According to DFT-PBEsol, a (010)-oriented surface of orthorhombic BeZn2S2Se (Imm2) (22.2 Å film) has an ionization potential of 5.84 eV.
At the DFT-PBEsol level, a neutral Ir vacancy in IrCu (R-3m) (32-atom cell) shows an average outward breathing displacement of the defect's nearest neighbours of -0.031 angstrom and a maximum displacement of a host atom from its unrelaxed position of 0.067 angstrom.
According to DFT-PBE, a (111)-oriented slab of In (about 10 Å thick, with Pb for the outermost In) has a mean nearest-neighbour distance of 3.150 angstrom, a z_max − z_min of the atomic positions of 7.747 angstrom and a substituent–host nearest-neighbor distance in the film of 3.141 angstrom.
At the DFT-PBEsol level, a (100)-oriented surface of orthorhombic AgCu2Sn (Pmmn) (4.4 Å film) shows a mean nearest-neighbour distance of 2.665 angstrom, a z_max − z_min of the slab's atomic positions of 2.559 angstrom and a shortest nearest-neighbor distance of 2.638 angstrom.
At the RPBE level, neutral As on the In site (site 2 of 2) in rhombohedral InGaAs2 (R3m) (32-atom cell) (remark: doubtful) shows a total magnetization of the cell of 0.141 μB and a maximum spin magnetic moment on a single atom of 0.036 μB.
At the MACE-MPA-0+D3(BJ) (machine-learned potential) level, rhombohedral BiSbTe3 (R3m) shows a volume per atom of 32.7 Å³ per atom.
At the MS2 level, a (010)-oriented surface of orthorhombic Ga2AlAs3 (Imm2) (18.1 Å film) shows a calculated E_g^dir of 1.639 eV.
At the SCAN level, TaMo2N3 (Pmm2) shows an average DOS within approximately ±0.4 eV of the Fermi level of 0.407 states/eV per atom.
According to rVV10, a 2D slab of monoclinic SnBiSbTe4 (C2/m) (1 layer) has an energy of cleavage of 0.42 J/m2.
At the DFT-PBE level, the (001) surface of RuNiGe2 (P21) (9.5 Å film) shows an average DOS within approximately ±0.2 eV of the Fermi level of 0.590 states/eV per atom.
At the DFT-PBEsol level, the (010) surface of ZrTiSi4 (P21/m) (3.6 Å film) (remark: doubtful: it includes the strain energy of another functional's geometry) shows an E_surf of 1.82 J/m2.
At the PET-OMAD-S (machine-learned potential) level, monoclinic Hf2Ta3 (C2/m) shows a bulk modulus of 130 GPa.
At the hybrid DFT (HSE06) level, neutral Li on the vanadium site in beta-Li3VO4 (32-atom cell) shows a calculated max. energy gap near E_F of 3.769 eV and a calculated E_gap (HOMO-LUMO) of 3.769 eV. As measured, undoped Li3VO4 (Pmn21) has an optical gap of 3.87 eV (single crystal, UV-visible transmission edge).
According to revPBE, the (11-20) surface of MgCu3 (R-3m) (4.1 Å film) has an average DOS within approximately ±0.2 eV of the Fermi level of 0.315 states/eV per atom.
At the TPSS level, SrCaZnWO6 (Pc) shows a calculated VBM–CBM gap of 3.03 eV.
According to r2SCAN+D3(BJ), a 2D slab of monoclinic H4CdZnO4 (P2/m) (1 layer) has a z_max − z_min of the atomic positions of 4.107 angstrom, a length of lattice vector a of 3.312 angstrom and a cell parameter along the b axis of 5.827 angstrom.
At the DFT-PBEsol level, a neutral Al vacancy defect in 211 MAX phase V2AlC (32-atom cell) shows an average DOS within approximately ±0.4 eV of the Fermi level of 0.626 states/eV per atom.
According to DFT-PBE, the (100) surface of InGa4As5 (Imm2) (4.1 Å film) has an E_surf of 0.42 J/m2.
According to DFT-PBE, a Ti-on-Na substitution in C15 NaPt2 (Fd-3m) (1 in 8) has a length of lattice vector a of 7.554 angstrom, an average of the 16 shortest interatomic distances from the doping site of 3.136 angstrom and a volume change per atom of -0.846 %.
According to DFT-PBEsol, monoclinic Zr8C3N5 (Cm) has an E_f of -1.59 eV per atom.
At the DFT-PBE level, a neutral Ru vacancy defect in tetragonal RuIr (P4/mmm) (32-atom cell, Ru-rich) shows an energy of formation of 2.13 eV.
According to PET-OMAD-S (machine-learned potential), bcc Li has a bulk modulus of 13 GPa. As measured, it has a bulk modulus of 11.5 GPa (compressibility).
According to DFT-PBEsol, a B-on-Ge substitution (site 5 of 7) in trigonal SiGe7 (P3m1) (1 in 28) has a substitution energy of 0.86 eV.
At the DFT-PBEsol level, a neutral Sn vacancy defect (next to 4 Au and 2 Cu) in monoclinic Au5CuSn6 (C2/m) (36-atom cell) shows an average DOS within approximately ±0.4 eV of the Fermi level of 0.389 states/eV per atom.
At the SevenNet-l3i5 (machine-learned potential) level, rhombohedral GaAlIn2O6 (R3) shows a VRH shear modulus G of 77.75 GPa, a VRH Young's modulus of 201.1 GPa, an elastic stiffness coefficient c11 of 317.4 GPa, an elastic stiffness coefficient c12 of 143.8 GPa, an elastic stiffness coefficient c13 of 86.23 GPa and an elastic stiffness coefficient c33 of 228.6 GPa.
According to DFT (r2SCAN), a N-on-O substitution in calcite CaCO3 (R-3c) (1 in 24) has a length of lattice vector a of 5.011 angstrom, a lattice parameter c of 17.05 angstrom, an average distance from the dopant site to its nearest neighbor of 1.310 angstrom and a volume change per atom of 0.624 %.
According to DFT-PBEsol, a Pb-on-Sc substitution in rhombohedral ScInN2 (R-3m) (1 in 7) (remark: doubtful: the moment doesn't fit the electron count, so bands are partly filled on this k-mesh) has a total magnetization of the cell of 0.845 μB and a maximum spin magnetic moment on a single atom of 0.163 μB.
According to DFT (LDA), GaGe2SbTe5 (P3m1) has an average DOS within approximately ±0.4 eV of the Fermi level of 0.382 states/eV per atom.
According to MACE-MPA-0 (machine-learned potential), CuPt-ordered GaAlAs2 has an E_f of -0.42 eV per atom.
At the DFT-PBEsol level, a (11-20)-oriented surface of hexagonal FeCo5 (P-6m2) (3.7 Å film) shows an average DOS within approximately ±0.2 eV of the Fermi level of 1.198 states/eV per atom and a maximum spin magnetic moment on a single atom of 2.885 μB.
According to hybrid DFT (HSE06), a sheet of HfS2 has a calculated max. energy gap near E_F of 2.128 eV and a calculated E_gap (HOMO-LUMO) of 2.128 eV.
At the DFT (LDA) level, a neutral F interstitial in rhombohedral Ge (R-3m) (under +2% of biaxial strain in the (111) plane, 32-atom cell) shows a calculated E_gap (HOMO-LUMO) of 0.000 eV.